Sn5Ca2Sb (P4/mmm)
functional: DFT-r2SCAN
ΔHf: -0.37 eV atom⁻¹

Al3TcB8 (Fmmm)
functional: DFT-r2SCAN
ΔHf: -0.10 eV atom⁻¹

Zn3AlSbTe3 (R3m)
functional: r2SCAN+rVV10
ΔHf: -0.43 eV atom⁻¹

Mg2InO2(BO3) (Pbam)
functional: DFT-r2SCAN
ΔHf: -2.60 eV atom⁻¹

LiInSnTe4 (I-4)
functional: r2SCAN+rVV10
ΔHf: -0.49 eV atom⁻¹

YbPb (P4/mmm)
functional: DFT-r2SCAN
ΔHf: -0.64 eV atom⁻¹
experiment: formation enthalpy -130 kJ/mol (300 K, direct synthesis calorimetry)

NbMo2Be (P42/mmc)
functional: r2SCAN+rVV10
ΔHf: 0.06 eV atom⁻¹

Ba2H2ICl (P4mm)
functional: r2SCAN+rVV10
ΔHf: -1.66 eV atom⁻¹

BiIn5Pt3 (P3m1)
functional: r2SCAN+rVV10
ΔHf: -0.51 eV atom⁻¹

double perovskite NbLuSr2O6
functional: DFT-r2SCAN
ΔHf: -3.40 eV atom⁻¹

Al2Pb4O7 (P-3m1)
functional: DFT-HSE06
ΔHf: -1.79 eV atom⁻¹

ZnAu2Ti (Fm-3m)
functional: DFT-r2SCAN
ΔHf: -0.38 eV atom⁻¹